First-principles data

Within PBE0@PBE, α-sodium aluminum dioxide in R-3m is found to have a calculated band gap of 7.17 eV.
Within MS2, rock-salt sodium fluoride is found to have a calculated band gap of 6.66 eV. In the lab, it shows a band gap of 11.6 eV (NaCl structure).
AgCuCl2 in P3m1 (+2.4% biaxial strain in the (0001) plane) was studied in PBE0, where its calculated band gap equals 2.80 eV.
rock-salt magnesium telluride was studied in HSE06@PBE, where its calculated band gap equals 1.07 eV. Experiment gives MgTe (phase not stated) a band gap of 3.49 eV.
Within PBE0, AlIn3P4 in P-43m is found to have a calculated band gap of 2.88 eV. Experimentally, AlIn3P4 (alloy, P63mc) has a band gap of 2.05 eV (nanostructure, 300 K, cathodoluminescence).
Within GW (G0W0@PBE), TiRuTe in F-43m is found to have a calculated band gap of 1.15 eV.
hexagonal chromium disilicide was studied in HSE, where its calculated band gap equals 1.41 eV. Experimentally, CrSi2 (P6422) has a band gap of 0.35 eV (C40, thermal gap, resistivity and Hall effect).
Within rev-vdW-DF2, Ag2PbSbI in P3m1 is found to have a calculated band gap of 0.38 eV.
strontium hafnium oxide in P63/mmc (on the lattice of SrTiO3) was studied in HSE, where its calculated band gap equals 4.92 eV. Measurements on unstrained SrHfO3 (cubic perovskite, Pm-3m) find a band gap of 6.1 eV.
Within PBE+rVV10L, Mg3GeO4 in Cm (at 3 GPa) is found to have a calculated band gap of 2.12 eV.
Hf2As2S in P-3m1 was studied in r²SCAN, where its calculated band gap equals 0.73 eV.
Within PBE0, potassium tetrachloridoferrate(III) in P21/c (spins ferromagnetic) is found to have a calculated band gap of 4.32 eV.
A two-dimensional (2D) nanosheet of CdSn3O4 (-2% uniaxial strain in its plane, at right angles to a shortest lattice vector) was studied in GLLB-SC, where its calculated band gap equals 3.36 eV.
V5B2Si in I4/mcm (+2.4% uniaxial strain along [100], other dimensions held) was studied in r²SCAN, where its calculated band gap equals 0.00 eV.
Within AM05, a two-dimensional (2D) nanosheet of mercury(I) molybdate is found to have a calculated band gap of 2.34 eV.
Within GW (G0W0@PBE), α-PtO2 in P-3m1 (+3.6% biaxial strain in the (0001) plane) is found to have a calculated band gap of 2.04 eV. Measurements on PtO2 (P-3m1) find a band gap of 1.3 eV (film, optical).
Within r2SCAN+D3(BJ), ordered InSe0.25S0.75 in P3m1 is found to have a calculated band gap of 1.06 eV.
Within DFT-LDA, SrCaSn2O6 in I-42m is found to have a calculated band gap of 2.38 eV.
Within GGA-PBE, MoReTe4 in P-6m2 (at 1 GPa) is found to have a calculated band gap of 0.00 eV.
Within PBE0@PBE, Bi2O3 in Fdd2 is found to have a calculated band gap of 3.27 eV. When Bi2O3 (monoclinic alpha (JCPDS 71-2274), P21/c) is measured, the band gap is 2.79 eV (powder, UV-vis diffuse reflectance).
Within HSE06@PBE, In4Al4P4Sb3As in R3m (+1% biaxial strain in the (0001) plane, other dimensions held) is found to have a calculated band gap of 0.70 eV.
Within SCAN, ordered In0.5Ga0.5S in P4/mmm is found to have a calculated band gap of 0.00 eV.
In5GaAsP2Sb3 in Pm (+1.8% shear strain between [010] and [001]) was studied in HSE03 (remark: doubtful: the step to a band edge, which was taken from another method's bands, may not hold here), where its calculated band gap equals 0.00 eV.
Within GGA-PBE, Sr2HfPbO6 in C2/m (on the lattice of Sr2HfRuO6) is found to have a calculated band gap of 2.74 eV.
Within r2SCAN+rVV10, ScNbGe2F6 in Amm2 (on the lattice of ScNbSn2F6) is found to have a calculated band gap of 0.00 eV.
Within r²SCAN, ordered Cd0.5Zn0.5O in P-4m2 (at 4 GPa) is found to have a calculated band gap of 0.34 eV.
Within GGA-PBEsol, a two-dimensional (2D) nanosheet of Sn2Ge2S4TeSe3 (+0.8% biaxial strain in its plane) is found to have a calculated band gap of 0.00 eV.
boron nitride in P-6m2 was studied in r2SCANh, where its calculated band gap equals 5.61 eV. When BN (P-6m2) is measured, the optical gap is 6.04 eV (deep-UV cryogenic micro-photoluminescence of the exciton).
Within HSE06@PBE, InGaSe2 in P3m1 (+3% uniaxial strain along [11-20], other dimensions held) is found to have a calculated band gap of 0.70 eV.
Within PBE+D3, MgZnAl4O8 in Cm (-0.75% biaxial strain in the (001) plane) is found to have a calculated band gap of 3.48 eV.
Within HSE06@PBE, Ga2AlP3 in I-4m2 (+0.75% biaxial strain in the (001) plane) is found to have a calculated band gap of 2.18 eV.
beta-trisilicon tetranitride was studied in r2SCAN0, where its calculated band gap equals 6.92 eV. When Si3N4 (amorphous) is measured, the band gap is 5.0 eV (approximate value).